Within GFN1-xTB (tight binding), ordered Hf<sub>0.25</sub>Zr<sub>0.25</sub>Ti<sub>0.5</sub>S<sub>2</sub> (Pm) (-3.6% biaxial strain parallel to (001)) (remark: doubtful: it relaxed to a cell whose proportions differ from the given one's by over 8%) is found to have a hole mass (harmonic mean over directions) of 0.723 m_e, an energy relative to the unstrained cell of 21.64 meV/atom and a mean in-plane stress, positive in tension of -5.461 GPa. Ge<sub>2</sub>BiSb<sub>3</sub>Te<sub>8</sub> (R3m) (+0.75% biaxial strain parallel to (0001)) was studied in optB88-vdW, where its volume equals 34 Å³ per atom. Within DFT (LDA), HgSbNI<sub>2</sub> (Amm2) is found to have a computed band gap of 1.2 eV. CoZnOSe (P3m1) (on the lattice of CoZnOS) was studied in PBE+U, where its net moment equals 0.7 μB per atom. Within LAK, B1 SiC (remark: doubtful: it includes the strain energy of another functional's geometry) is found to have an energy relative to the R3m structure of 915.5 meV/atom. Within DFT-PBEsol, SiO<sub>2</sub> (Ima2) is found to have a volume of 18 Å³ per atom. When SiO2 (P3121) is measured, the volume is 12.56 Å³/atom (diffraction). Within PW91, a nanosheet of CoBrCl (in-plane strain: +1%, biaxial) is found to have a largest spin moment on one atom of 2.475 μB, an energy relative to the unstrained cell of 0.783 meV/atom and a mean in-plane stress, positive in tension of 0.470 N/m. SnWO5 (Pm) was studied in DFT-PBE (remark: doubtful: it includes the strain energy of another functional's geometry), where its energy of formation equals -1.7 eV per atom. P (Cmce) was studied in PBE+D3(BJ), where its density equals 2.919 g/cm³, its mean distance to the nearest neighbour equals 2.227 Å, its lattice constant a equals 3.322 Å, its lattice constant b equals 10.18 Å, its lattice constant c equals 4.168 Å and its mean distance from the P site to its 3 nearest neighbours equals 2.235 Å. In experiments on it, the density is 2.699 g/cm³ (black, orthorhombic) and a = 3.316, b = 10.484, c = 4.379 Å (293 K, diffraction, on the paper's own axes). ordered CdS<sub>0.75</sub>Te<sub>0.25</sub> (Cm) was studied in PET-MAD-S 1.6 (machine-learned potential), where its bulk modulus equals 52 GPa. Within PBE0+D3(BJ), HfPtS<sub>4</sub> (P2/m) (+1.6% biaxial strain parallel to (001)) is found to have a computed band gap of 2.0 eV. Within PBE0, ordered PbS<sub>0.4</sub>Se<sub>0.4</sub>Te<sub>0.2</sub> (Amm2) is found to have a computed band gap of 1.3 eV. Within GFN1-xTB (tight binding), ordered Sn<sub>0.2</sub>Si<sub>0.3</sub>Ge<sub>0.5</sub> (R3m) (-4.5% [1-100] uniaxial strain) is found to have an energy relative to the unstrained cell of 11.55 meV/atom and a uniaxial stress, positive in tension of -3.137 GPa. hcp Au was studied in DFT-PBE, where its density of states within about 0.2 eV of the Fermi level equals 0.314 states/eV per atom and its mean Fermi velocity equals 12.43 10⁵ m/s. Zn<sub>2</sub>SiO<sub>4</sub> (I-42d) (-3% biaxial strain parallel to (001)) was studied in DFT-PBEsol, where its volume equals 11 Å³ per atom. In the lab, unstrained Zn2SiO4 (R-3) shows a volume of 12.52 Å³/atom (diffraction). Within DFT-PBE, Sr2HfPbO6 (Amm2) (on the lattice of Sr2HfTiO6) is found to have a computed band gap of 2.5 eV. La<sub>7</sub>Rh<sub>3</sub> (P6<sub>3</sub>mc) was studied in DFT-PBE, where its volume equals 30 Å³ per atom. Within DFT-PBE, MgZnO2 (P3m1) (+2.4% biaxial strain in the (0001) plane, other dimensions held) is found to have a mean distance to the nearest neighbour of 2.028 Å, a shortest distance from Zn to its first shell of neighbours of 2.033 Å and a longest distance from Zn to its first shell of neighbours of 2.043 Å. HfNbTi<sub>2</sub>O<sub>8</sub> (Cmm2) (-1% [100] uniaxial strain) was studied in MACE-MPA-0 (machine-learned potential), where its energy relative to the unstrained cell equals 1.088 meV/atom and its uniaxial stress, positive in tension equals -2.993 GPa. Hf3Cu4Ge2 (P-62m) (+2.4% uniaxial strain along [11-20]) was studied in DFT-PBE, where its volume equals 16 Å³ per atom. Within PET-OMat-S (machine-learned potential), Ce<sub>3</sub>ZrO<sub>8</sub> (C2/m) ((100) biaxial strain, ε<sub>∥</sub> = +1.5%, ε<sub>⊥</sub> = 0) is found to have an energy relative to the unstrained cell of 6.981 meV/atom and a mean in-plane stress, positive in tension of 5.537 GPa. Within DFT-PBE, a nanosheet of MoTe<sub>2</sub> is found to have an ionization potential of 4.9 eV. CsLiCoF<sub>4</sub> (P4/mmm) (4.5 GPa) was studied in r2SCAN+rVV10 (remark: doubtful), where its net moment equals 0.0 μB per atom. Within r2SCAN+D3(BJ), LiBiO2 (P-6m2) is found to have an energy of formation of -1.4 eV per atom. Within DFT-PBEsol, Li<sub>2</sub>TaSbO<sub>6</sub> (R3) ((11-20) biaxial strain, ε<sub>∥</sub> = +2.4%, ε<sub>⊥</sub> = 0) (remark: doubtful) is found to have a mean electron mass of 0.64 electron masses. Pb2SnNbO6 (P4/mmm) was studied in SevenNet-0 (machine-learned potential), where its energy of formation equals -1.7 eV per atom. Within MACE-MPA-0 (machine-learned potential), ScSi<sub>2</sub>NbO<sub>8</sub> (I-4m2) (+2.4% biaxial strain parallel to (001)) is found to have an energy relative to the unstrained cell of 11.20 meV/atom and a mean in-plane stress, positive in tension of 6.451 GPa. Within SevenNet-l3i5 (machine-learned potential), Ca<sub>2</sub>In<sub>2</sub>O<sub>5</sub> (C2/c) is found to have a bulk modulus of 101 GPa. NbSi<sub>2</sub>C<sub>2</sub>Sn (Imm2) (3 GPa) was studied in DFT-PBEsol, where its volume equals 14 Å³ per atom. MgSc2S4 (Fd-3m) (started as Fd-3m) was studied in DFT-PBEsol, where its energy of formation equals -1.8 eV per atom. NbZrN<sub>2</sub> (P-6m2) was studied in LAK (remark: doubtful), where its mean Fermi velocity equals 3.957 10⁵ m/s. MnFeNi2 (Pmmm) (-2% biaxial strain in the (001) plane) was studied in MEAM (force field), where its volume equals 11 Å³ per atom.